Simulation summary

1. Ga4BAs3Sb2 (R3m): PBEsol isotropic shear modulus μ (Hill approximation) 40.74 GPa, Hill-averaged Young's modulus 102.0 GPa, elastic stiffness coefficient c11 124.0 GPa, elastic stiffness coefficient c12 43.05 GPa, elastic stiffness coefficient c13 34.95 GPa, elastic stiffness coefficient c33 143.7 GPa
2. TiMnO₄ (P2/c, #13): SevenNet-0 (machine-learned potential) (remark: not the ground state) isotropic shear modulus μ (Hill approximation) 77.72 GPa, Hill-averaged Young's modulus 204.7 GPa, Poisson's ratio (Voigt–Reuss–Hill average) 0.317, vL (polycrystal) 7.944 km s⁻¹, vt (polycrystal) 4.114 km s⁻¹, elastic Debye temperature θD 635.3 K
3. GaAl₅As₄Sb₂ (P2, #3): PBEsol isotropic shear modulus μ (Hill approximation) 35.66 GPa, Hill-averaged Young's modulus 90.32 GPa, Poisson's ratio (Voigt–Reuss–Hill average) 0.267, empirical-model Hv 5.384 GPa
4. MgMnRhPt (F-43m, #216): MACE-MPA-0 (machine-learned potential) isotropic shear modulus μ (Hill approximation) 50.88 GPa, Hill-averaged Young's modulus 137.6 GPa, elastic stiffness coefficient c11 179.7 GPa, elastic stiffness coefficient c12 143.2 GPa, elastic stiffness coefficient c44 98.02 GPa, Poisson's ratio (Voigt–Reuss–Hill average) 0.352
5. CrCoNiPt (Pmmm): PET-OMat-S (machine-learned potential) isotropic shear modulus μ (Hill approximation) 109.4 GPa, Hill-averaged Young's modulus 266.6 GPa, CrCoPt₂–CrCoNi₂ mixing energy (P4/mmm endmembers as reference) -17.40 meV per atom, Poisson's ratio (Voigt–Reuss–Hill average) 0.218, vL (polycrystal) 4.995 km s⁻¹, vt (polycrystal) 2.999 km s⁻¹
6. CaPtZn₃ (Cmcm, #63): PET-OMAD-S (machine-learned potential) isotropic shear modulus μ (Hill approximation) 20.16 GPa, Hill-averaged Young's modulus 55.75 GPa, Poisson's ratio (Voigt–Reuss–Hill average) 0.383, vL (polycrystal) 3.667 km s⁻¹, vt (polycrystal) 1.599 km s⁻¹, elastic Debye temperature θD 204.5 K
7. Hf3VAl2C2 (P3m1): PET-OMat-S (machine-learned potential) isotropic shear modulus μ (Hill approximation) 99.61 GPa, Hill-averaged Young's modulus 242.2 GPa, elastic stiffness coefficient c11 274.1 GPa, elastic stiffness coefficient c12 76.55 GPa, elastic stiffness coefficient c13 77.97 GPa, elastic stiffness coefficient c33 266.2 GPa
8. Ag₂InGaTe₄ (I-42m, #121): PET-OMat-S (machine-learned potential) isotropic shear modulus μ (Hill approximation) 14.26 GPa, Hill-averaged Young's modulus 37.96 GPa, elastic stiffness coefficient c11 48.69 GPa, elastic stiffness coefficient c12 32.50 GPa, elastic stiffness coefficient c13 31.27 GPa, elastic stiffness coefficient c33 50.36 GPa
9. Zr₄Pt₂Pd₂AlGa₃ (Imm2, #44): PET-OMAD-S (machine-learned potential) isotropic shear modulus μ (Hill approximation) 44.67 GPa, Hill-averaged Young's modulus 120.3 GPa, maximum zone-centre vibrational frequency of the computational cell 338.1 cm^-1, Zr₂PtPdGa₂–Zr₂PtPdAl₂ mixing energy (P-6m2 endmembers as reference) -5.102 meV per atom, Poisson's ratio (Voigt–Reuss–Hill average) 0.346, vL (polycrystal) 4.373 km s⁻¹
10. Cd₂HgSeTe₂ (P3m1, #156): PBEsol isotropic shear modulus μ (Hill approximation) 13.89 GPa, Hill-averaged Young's modulus 37.71 GPa, elastic stiffness coefficient c11 66.63 GPa, elastic stiffness coefficient c12 34.71 GPa, elastic stiffness coefficient c13 30.48 GPa
11. Hg₂Zn₃Se₄Te (R3m, #160): PBEsol isotropic shear modulus μ (Hill approximation) 19.86 GPa, Hill-averaged Young's modulus 53.18 GPa, elastic stiffness coefficient c11 83.73 GPa, elastic stiffness coefficient c12 39.66 GPa, elastic stiffness coefficient c13 37.52 GPa, elastic stiffness coefficient c33 99.07 GPa
12. CaMgAuIn (C2/m, #12): PET-OMAD-S (machine-learned potential) isotropic shear modulus μ (Hill approximation) 22.35 GPa, Hill-averaged Young's modulus 58.61 GPa, Poisson's ratio (Voigt–Reuss–Hill average) 0.311, vL (polycrystal) 3.482 km s⁻¹, vt (polycrystal) 1.824 km s⁻¹, elastic Debye temperature θD 212.8 K
13. NaLuRhSb (Imm2, #44): SevenNet-0 (machine-learned potential) isotropic shear modulus μ (Hill approximation) 14.63 GPa, Hill-averaged Young's modulus 41.57 GPa, Poisson's ratio (Voigt–Reuss–Hill average) 0.421, vL (polycrystal) 3.465 km s⁻¹, vt (polycrystal) 1.279 km s⁻¹, elastic Debye temperature θD 160.3 K
14. MnNiN2 (I-42d): MACE-MPA-0 (machine-learned potential) isotropic shear modulus μ (Hill approximation) 37.56 GPa, Hill-averaged Young's modulus 102.9 GPa, elastic stiffness coefficient c11 164.6 GPa, elastic stiffness coefficient c12 102.4 GPa, elastic stiffness coefficient c13 116.6 GPa, elastic stiffness coefficient c33 196.7 GPa
15. CsTiSe2 (C2/c): HSE06 isotropic shear modulus μ (Hill approximation) 6.55 GPa, Hill-averaged Young's modulus 16.88 GPa, largest on-site spin moment 0.883 μ_B, Poisson's ratio (Voigt–Reuss–Hill average) 0.289, vL (polycrystal) 2.396 km s⁻¹, vt (polycrystal) 1.306 km s⁻¹
16. Pt4TiPd3Si2Ge2 (I4mm): PET-OMat-S (machine-learned potential) isotropic shear modulus μ (Hill approximation) 35.77 GPa, Hill-averaged Young's modulus 99.72 GPa, maximum zone-centre vibrational frequency of the computational cell 406.6 cm^-1, Pt₂Pd₂SiGe–Pt₂Ti₂SiGe mixing energy (P4mm endmembers as reference) 41.13 meV per atom, Poisson's ratio (Voigt–Reuss–Hill average) 0.394, vL (polycrystal) 4.177 km s⁻¹
17. Zr₂CrTi₂Mn (Cmcm, #63): PET-OMat-S (machine-learned potential) isotropic shear modulus μ (Hill approximation) 18.61 GPa, Hill-averaged Young's modulus 53.07 GPa, maximum zone-centre vibrational frequency of the computational cell 294.7 cm^-1, Poisson's ratio (Voigt–Reuss–Hill average) 0.426, vL (polycrystal) 4.758 km s⁻¹, vt (polycrystal) 1.708 km s⁻¹
18. Ta₃Nb₂VAs₃P₃ (C2, #5): SevenNet-l3i5 (machine-learned potential) isotropic shear modulus μ (Hill approximation) 78.48 GPa, Hill-averaged Young's modulus 204.3 GPa, Poisson's ratio (Voigt–Reuss–Hill average) 0.302
19. Cs₃K₂LiBi₂ (R-3m, #166): HSE06 isotropic shear modulus μ (Hill approximation) 6.01 GPa, Hill-averaged Young's modulus 15.26 GPa, elastic stiffness coefficient c11 23.35 GPa, elastic stiffness coefficient c12 7.68 GPa, elastic stiffness coefficient c13 2.46 GPa, elastic stiffness coefficient c33 27.17 GPa
20. Mo₂SSe₃ (Pmn2₁, #31): r²SCAN+rVV10 isotropic shear modulus μ (Hill approximation) 35.68 GPa, Hill-averaged Young's modulus 86.93 GPa, Poisson's ratio (Voigt–Reuss–Hill average) 0.218
21. Zr6RuTe2 (P-62m): PET-OMat-S (machine-learned potential) isotropic shear modulus μ (Hill approximation) 37.71 GPa, Hill-averaged Young's modulus 100.9 GPa, elastic stiffness coefficient c11 147.9 GPa, elastic stiffness coefficient c12 71.74 GPa, elastic stiffness coefficient c13 90.98 GPa, elastic stiffness coefficient c33 127.8 GPa
22. NbPtGe (Pnma, #62): PET-OMat-S (machine-learned potential) isotropic shear modulus μ (Hill approximation) 66.94 GPa, Hill-averaged Young's modulus 180.4 GPa, Poisson's ratio (Voigt–Reuss–Hill average) 0.347, vL (polycrystal) 4.834 km s⁻¹, vt (polycrystal) 2.338 km s⁻¹, elastic Debye temperature θD 308.6 K
23. Au4Cu2Zn3 (C2/m): PET-OMAD-S (machine-learned potential) isotropic shear modulus μ (Hill approximation) 28.94 GPa, Hill-averaged Young's modulus 81.22 GPa, Poisson's ratio (Voigt–Reuss–Hill average) 0.403, vL (polycrystal) 3.566 km s⁻¹, vt (polycrystal) 1.438 km s⁻¹, elastic Debye temperature θD 198.1 K
24. KLi₂AgI₄ (Aem2, #39): PBEsol isotropic shear modulus μ (Hill approximation) 1.87 GPa, Hill-averaged Young's modulus 5.35 GPa, maximum zone-centre vibrational frequency of the computational cell 313.4 cm^-1, Poisson's ratio (Voigt–Reuss–Hill average) 0.434, vL (polycrystal) 2.071 km s⁻¹, vt (polycrystal) 0.707 km s⁻¹
25. CaY2O2 (I4/mmm): SevenNet-0 (machine-learned potential) (remark: doubtful: it relaxed to a cell whose proportions differ from the given one's by over 8%) isotropic shear modulus μ (Hill approximation) 15.19 GPa, Hill-averaged Young's modulus 41.00 GPa, elastic stiffness coefficient c11 88.67 GPa, elastic stiffness coefficient c12 71.25 GPa, elastic stiffness coefficient c13 32.58 GPa, elastic stiffness coefficient c33 37.21 GPa
26. SrTiO₃ (R3m, #160): HSE06 isotropic shear modulus μ (Hill approximation) 67.47 GPa, Hill-averaged Young's modulus 175.6 GPa, elastic stiffness coefficient c11 309.3 GPa, elastic stiffness coefficient c12 97.35 GPa, elastic stiffness coefficient c13 61.21 GPa, elastic stiffness coefficient c33 272.5 GPa; vs lab value: SrTiO3 (Pm-3m): Young's modulus = 285 GPa; SrTiO3 (perovskite, cubic, Pm-3m): shear modulus = 116.78 GPa (298 K, Hill average of single-crystal constants, ultrasonic pulse)
27. KCd2Zn2As3 (R-3m): PBEsol isotropic shear modulus μ (Hill approximation) 21.89 GPa, Hill-averaged Young's modulus 55.97 GPa, elastic stiffness coefficient c11 100.6 GPa, elastic stiffness coefficient c12 34.16 GPa, elastic stiffness coefficient c13 19.29 GPa, elastic stiffness coefficient c33 54.55 GPa
28. Zr₃Ga₇ (C2/m, #12): PET-OMat-S (machine-learned potential) isotropic shear modulus μ (Hill approximation) 54.39 GPa, Hill-averaged Young's modulus 136.4 GPa, Poisson's ratio (Voigt–Reuss–Hill average) 0.254, vL (polycrystal) 4.831 km s⁻¹, vt (polycrystal) 2.773 km s⁻¹, elastic Debye temperature θD 350.7 K
29. Ca₄SeTe₃ (Cmmm, #65): MACE-MPA-0 (machine-learned potential) isotropic shear modulus μ (Hill approximation) 26.46 GPa, Hill-averaged Young's modulus 64.36 GPa, Poisson's ratio (Voigt–Reuss–Hill average) 0.216
30. Mn₂Fe₉Co (P-6m2, #187): SevenNet-l3i5 (machine-learned potential) (remark: not the ground state) isotropic shear modulus μ (Hill approximation) 120.6 GPa, Hill-averaged Young's modulus 318.7 GPa, elastic stiffness coefficient c11 423.8 GPa, elastic stiffness coefficient c12 248.2 GPa, elastic stiffness coefficient c13 166.0 GPa, elastic stiffness coefficient c33 688.8 GPa
31. Pt₂Pd₂Sn (C2/m, #12): PET-OMat-S (machine-learned potential) isotropic shear modulus μ (Hill approximation) 29.77 GPa, Hill-averaged Young's modulus 84.54 GPa, Poisson's ratio (Voigt–Reuss–Hill average) 0.420, vL (polycrystal) 3.831 km s⁻¹, vt (polycrystal) 1.425 km s⁻¹, elastic Debye temperature θD 189.7 K
32. Ba2UNiO6 (Fm-3m): PET-OMat-S (machine-learned potential) isotropic shear modulus μ (Hill approximation) 52.63 GPa, Hill-averaged Young's modulus 136.4 GPa, elastic stiffness coefficient c11 170.5 GPa, elastic stiffness coefficient c12 81.51 GPa, elastic stiffness coefficient c44 58.88 GPa, Poisson's ratio (Voigt–Reuss–Hill average) 0.295